First-principles data

Crystal & Space group & Functional & Cell volume per atom [Å3/atom] & observed \\
\hline
ordered SnS$_{1.75}$Se$_{0.25}$ & Pm & PBE+D3(BJ) & 22.9 & - \\
ordered TiSi$_{0.5}$Ge$_{1.5}$ & P2/c & BLYP & 16.9 & - \\
TiSn$_{3}$S$_{4}$TeSe$_{3}$ & R3m & PET-OMat-S (machine-learned potential) & 26.1 & - \\
InGa$_{2}$AlP$_{2}$As$_{2}$ & Pm & GFN1-xTB (tight binding) & 23.1 & - \\
Ga$_{2}$AlSbAs$_{2}$ & Imm2 & SevenNet-0 (machine-learned potential) & 25.7 & - \\
TaNbC2 & P-6m2 & PET-OMat-S (machine-learned potential) & 11.7 & - \\
PbV$_{2}$O$_{6}$ & C2/m & rev-vdW-DF2 & 14.2 & - \\
MgZn$_{2}$Te$_{3}$ & Imm2 & DFT-r2SCAN & 30.3 & - \\
Cs$_{4}$RbCa$_{2}$As$_{3}$ & I4/mmm & DFT-PBE & 39.9 & - \\
ordered W$_{0.5}$Mo$_{0.5}$N & Pmm2 & PET-OMAD-S (machine-learned potential) & 10.0 & - \\
rock salt KCl & - & DFT-PBEsol & 30.1 & volume = 31.08 Å³/atom (298 K, diffraction) \\
body-centered cubic Ag & - & DFT-PBEsol & 16.8 & Ag (Fm-3m): volume = 16.87 Å³/atom (diffraction) \\